Computed values

Formula; Symmetry; Case; Functional; Remark; net magnetization [μB/atom]; experiment
bcc Fe; Im3̄m; -; DFT (PBE); -; 2.20; saturation moment per atom 2.22 μB (magnetization)
rutile MnO₂ (100) surface; -; 4.5-Å-thick slab; DFT (PBEsol); not the ground state; 1.00; -
α-TiCl₃; -; -; DFT-LDA; -; 0.25; -
MnZnS₂; -; (110)-oriented slab, approximately 7 Å thick, {100} in cubic notation, with barium replacing the outermost manganese; DFT-LDA; -; 0.37; -
MnCoB2; Pmn21; -; DFT (PBE); -; 0.50; Co0.5Mn0.5B (alloy, Pnma): saturation moment per atom 0.4245 μB (VSM)
L12 PtNi₃ (111) surface; -; 4.2-Å-thick slab; DFT-LDA; -; 0.62; -
monoclinic Mn₂V₂O₇; C2/m; -; PBE0; -; 0.91; -
tetragonal MnFePdNi (110) surface; P4mm; 5.7-Å-thick slab; DFT (PBEsol); -; 1.98; -
tetragonal MnNiAl₂ (110) surface; P4/mmm; 5.9-Å-thick slab; DFT (PBE); -; 0.74; -
L10 FeNi (110) surface; P4/mmm; 3.5-Å-thick slab; DFT (PBE); -; 1.82; -
orthorhombic Zr₂Ti₂VN₅ (010) surface; Immm; 8.8-Å-thick slab; DFT (PBE); not the ground state; 0.15; -
Fe₂AlO₄ spinel; -; -; rSCAN; -; 1.29; -